CsCdBr3 (Pm-3m): theory against experiment

Volume: experiment: 30.28 Å³/atom (diffraction) | calculated: DFT (PBE) 35.37 Å³/atom